Within r2SCAN+rVV10, Sc₂O₂S (space group P6₃/mmc, No. 194) is found to have a volume of 13 Å³ per atom. Experiment gives it a volume of 13.43 Å³/atom (diffraction).

Within r2SCAN meta-GGA, MgV₂Mo₂S₈ (space group Imm2, No. 44) is found to have a volume of 19 Å³ per atom.

pyroxene-type BiGaO₃ was studied in r2SCAN+rVV10, where its volume equals 14 Å³ per atom.

Within r2SCAN+rVV10, olivine-type Mg₂GeS₄ is found to have a volume of 20 Å³ per atom.

DyZrSn (space group I4/mmm, No. 139) was studied in r2SCAN meta-GGA, where its volume equals 26 Å³ per atom.

Within r2SCAN meta-GGA, Er₅P₄S (space group I4/m, No. 87) is found to have a volume of 22 Å³ per atom.

chalcopyrite CuAlS2 (space group I-42d) was studied in DFT-LDA, where its volume equals 18 Å³ per atom. In experiments on it, the volume is 18.38 Å³/atom (diffraction).

Within r2SCAN meta-GGA, Ca₃ZnO₄ (space group Cm, No. 8) is found to have a volume of 15 Å³ per atom.